Ca2GaAl (space group R3m), on the lattice of Ba2GaAl by rVV10 (remark: doubtful: differences from other cells or methods may come from unequal k-meshes, smearings or other settings; without LO-TO splitting) -> highest-frequency Γ mode without LO–TO splitting 277 cm-1
Ni2AgCuIn2 (space group P3m1) by SevenNet-l3i5 (machine-learned potential) (remark: without LO-TO splitting) -> highest-frequency Γ mode without LO–TO splitting 190 cm-1
K3O4F (space group I4/mmm) by HSE06 (remark: without LO-TO splitting) -> highest-frequency Γ mode without LO–TO splitting 1281 cm-1
ordered BaSe0.25Te0.75 (space group Pmmm), -2.4% biaxial strain in the (001) plane by r2SCAN (remark: without LO-TO splitting) -> highest-frequency Γ mode without LO–TO splitting 127 cm-1
HfCuSi2 (space group P4/nmm), -2.4% biaxial strain in the (001) plane by PBEsol (remark: without LO-TO splitting) -> highest-frequency Γ mode without LO–TO splitting 378 cm-1
Y2CuIn (space group Fm-3m) by PET-OMat-S (machine-learned potential) (remark: without LO-TO splitting) -> highest-frequency Γ mode without LO–TO splitting 144 cm-1
AuPbAs (space group P3m1) by HSE06 (remark: without LO-TO splitting) -> highest-frequency Γ mode without LO–TO splitting 169 cm-1
Cu3BiTe4 (space group C2/m) by PET-OMAD-S (machine-learned potential) (remark: without LO-TO splitting) -> highest-frequency Γ mode without LO–TO splitting 212 cm-1
Pb2ZnSe2Te (space group P-3m1) by LDA (remark: without LO-TO splitting) -> highest-frequency Γ mode without LO–TO splitting 155 cm-1
Sc3C2 (space group R-3m), on the lattice of Sc3N2 by r2SCAN (remark: without LO-TO splitting) -> highest-frequency Γ mode without LO–TO splitting 676 cm-1
Ca3PN3 (space group P4/mmm) by r2SCAN (remark: without LO-TO splitting) -> highest-frequency Γ mode without LO–TO splitting 1046 cm-1
Al2B3N4P (space group Imm2) by PBEsol (remark: without LO-TO splitting) -> highest-frequency Γ mode without LO–TO splitting 1007 cm-1
Mo2IrSi3 (space group P4/mmm), +3% biaxial strain in the (110) plane by r2SCAN (remark: without LO-TO splitting) -> highest-frequency Γ mode without LO–TO splitting 359 cm-1
Pb3Ga3Ge2SbO14 (space group P321) by r2SCAN (remark: without LO-TO splitting) -> highest-frequency Γ mode without LO–TO splitting 838 cm-1
ordered Ga0.5Al0.5As (space group C2/m) by r2SCAN (remark: without LO-TO splitting) -> highest-frequency Γ mode without LO–TO splitting 361 cm-1
Pb2TiNbO6 (space group P4/mmm) by HISS (remark: without LO-TO splitting) -> highest-frequency Γ mode without LO–TO splitting 616 cm-1
Sr2IrNi (space group R3m) by r²SCAN+D3(BJ) (remark: without LO-TO splitting) -> highest-frequency Γ mode without LO–TO splitting 182 cm-1
SbOBr (space group P4/nmm) by PBEsol (remark: without LO-TO splitting) -> highest-frequency Γ mode without LO–TO splitting 472 cm-1
W2HfSi2C5 (space group P3m1) by r2SCAN (remark: without LO-TO splitting) -> highest-frequency Γ mode without LO–TO splitting 836 cm-1
ordered Mg0.25Cd0.75Te (space group Pmm2) by r2SCAN (remark: without LO-TO splitting) -> highest-frequency Γ mode without LO–TO splitting 252 cm-1
tantalum pentoxide (space group Cmmm), +2.4% biaxial strain in the (010) plane by PBEsol (remark: without LO-TO splitting) -> highest-frequency Γ mode without LO–TO splitting 842 cm-1
Ag2Pb2S3 (space group C2/m), on the lattice of Na2Pb2S3 by LC-ωPBE (remark: without LO-TO splitting) -> highest-frequency Γ mode without LO–TO splitting 257 cm-1
β-cristobalite silica (space group I-42d), -2% uniaxial strain along [110] by r2SCAN (remark: without LO-TO splitting) -> highest-frequency Γ mode without LO–TO splitting 1130 cm-1 [measured: unstrained SiO2 (P42/mnm): highest zone-centre phonon = 966.2 cm⁻¹ (Raman)]
SrGe2Se3 (space group P-3m1) by PBEsol (remark: without LO-TO splitting) -> highest-frequency Γ mode without LO–TO splitting 191 cm-1